Simulation summary

At the r2SCAN level, the (110) surface plane of RuNbO4 [I4_1md] (4.8 Å film) shows a largest local spin magnetic moment μ_spin of 0.696 Bohr magnetons.
At the HSE06 level, Ag3PO4 [R3c] (remark: doubtful) shows a theoretical VBM–CBM gap of 1.80 eV.
According to PBEsol, a (10-10) thin film of Y2Pt4InAl (about 8 Å thick, with Co for the outermost Pt) has a vacuum work function of 3.59 eV.
According to LDA, a (001) thin film of VW (about 9 Å thick ({110} on the underlying cubic axes), with Hf for the outermost V) has a theoretical VBM–CBM gap of 0.00 eV.
Experimentally, MgO2 (Pa-3) has an optical gap of 4.41 eV (nanostructure, UV-Vis absorption). According to HSE06, Ru(Mg) in cubic magnesium peroxide (1 in 8) has a theoretical max. energy gap near E_F of 2.429 eV, a theoretical energy gap between occupied and unoccupied states of 2.429 eV, a net magnetic moment of the simulation cell (spin only) of 2 Bohr magnetons and a largest local spin magnetic moment μ_spin of 0.907 Bohr magnetons.
At the r2SCAN level, neutral Al(C) (next to 6 Nb) in TiNb5Al2C4 [P-3m1] (48-atom cell) shows a mean radial shift ⟨Δr⟩ of the defect's first neighbours (negative if inward) of 0.177 Å and a maximum host-atom displacement of 0.225 Å.
At the PBEsol level, a (100) thin film of SrTiN2 (about 10 Å thick, with Ge for the outermost Ti) shows an average nearest-neighbour interatomic distance of 2.032 Å, a height difference Δz between the highest and lowest atoms of 7.686 Å and a minimum distance d_min from a substitution site to any atom in the rest of the slab of 1.780 Å.
At the HSE12 level, the (001) surface plane of Fe2Pd8Au [C2/m] (11.8 Å film) (remark: doubtful: it includes the strain energy of another functional's geometry) shows a surface energy γ of 1.65 J m-2.
At the HSE06 level, the (010) surface plane of Cu2SnTe3 [Imm2] (6.4 Å film) shows a CBM depth below vacuum of 4.65 eV.
According to B3LYP, Ti2Ru3Sb2 [R3m] has a theoretical max. energy gap near E_F of 1.507 eV and a theoretical energy gap between occupied and unoccupied states of 1.507 eV.
According to HSE06, a (110) thin film of LaYInGa (about 8 Å thick, with Pb for the outermost In) has a density of electronic states g(E) within roughly 0.2 eV on either side of the Fermi level of 0.573 states/eV per atom.
According to PBEsol, a neutral Sb-on-Rh antisite in LaIrRhSb2 [P4/nmm] (30-atom cell, from the pure elements) has a defect formation enthalpy ΔH_f of 1.30 eV.
According to r2SCAN, the (100) surface of SrRh2SiAs [I4mm] (4.1 Å film) has a surface energy γ of 1.32 J m-2.
At the HSE06 level, the (101) surface plane of Zr2BiO2 [I4/mmm] (7.1 Å film) shows a theoretical VBM–CBM gap of 0.39 eV.
According to MACE-MPA-0 (machine-learned potential), Y2ScCu3 [P4/mmm] has a volume per atom of 20.0 Å³/atom.
According to PBEsol, the (100) surface of IrNi4 [I4/m] (8.4 Å film) has an average nearest-neighbour interatomic distance of 2.421 Å, a slab thickness between the outermost nuclei of 7.511 Å and a shortest interatomic distance d_min of 2.365 Å.
According to HSE12s, the (010) surface plane of Sr6SeTe5 [C2/m] (6.9 Å film) has a theoretical VBM–CBM gap of 1.67 eV.
At the r2SCAN level, CaMgAg5 [I-4m2] shows a volume per atom of 19.8 Å³/atom.
When MgTe (phase not stated) is measured, the band gap is 3.49 eV. At the HSE06 level, NiAs-type MgTe [P63/mmc] shows a theoretical max. energy gap near E_F of 1.469 eV and a theoretical energy gap between occupied and unoccupied states of 1.469 eV.
At the HSE06+D3(BJ) level, B(Se) in a sheet of Pd2Te2SeS (1 in 4) (remark: doubtful) shows a vacuum work function of 6.34 eV.
At the HSE06 level, the (101) surface plane of Hf3Zn2 [P4/mmm] (6.3 Å film) shows a density of electronic states g(E) within roughly 0.2 eV on either side of the Fermi level of 0.719 states/eV per atom.
At the PBEsol level, the (001) surface plane of Hf2NiC [Cmcm] (6.7 Å film) shows a surface energy γ of 2.71 J m-2.
At the PBEsol level, Ni6Cu3Sn2Sb [P-3m1] shows a density of electronic states g(E) within roughly 0.4 eV on either side of the Fermi level of 0.542 states/eV per atom.
At the PBEsol level, Hf(Ca) in CaZnIn5 [P4/mmm] (1 in 4) shows a substitution energy E_sub of 1.46 eV.
According to HSE06, a 2D sheet of Ge2Si10H3 (with F for the outermost H) has a theoretical VBM–CBM gap of 1.14 eV.
According to EAM (force field), the (010) surface plane of B19′ TiPd (6.8 Å film) (remark: doubtful) has a surface energy γ of 1.39 J m-2.
At the BEEF-vdW level, LaPdGaAl2 [Imm2] (remark: doubtful: it includes the strain energy of another functional's geometry) shows a formation energy from the elements of -0.67 eV per atom.
At the HISS level, the (11-20) surface plane of BiGaO3 [R-3] (10.3 Å film) (remark: doubtful: it includes the strain energy of another functional's geometry) shows a surface energy γ of 0.68 J m-2.
According to PBEsol, the (100) surface plane of UNCl (uranium nitride chloride) [P4/nmm] (11.4 Å film) has a net magnetic moment μ of 0.67 μB per atom.
According to LAK, As(P) in Nb2CP MAX phase (25% As) has a density of electronic states g(E) within roughly 0.4 eV on either side of the Fermi level of 0.330 states/eV per atom.
At the HSE12 level, Sb(Si) in TiTa2Si2 [P4/mbm] (1 in 12) shows a density of electronic states g(E) within roughly 0.4 eV on either side of the Fermi level of 0.283 states/eV per atom.
According to LDA, Co(Rh) in CaYRh4Ge4 [Cmmm] (1 in 12) has a density of electronic states g(E) within roughly 0.4 eV on either side of the Fermi level of 0.476 states/eV per atom.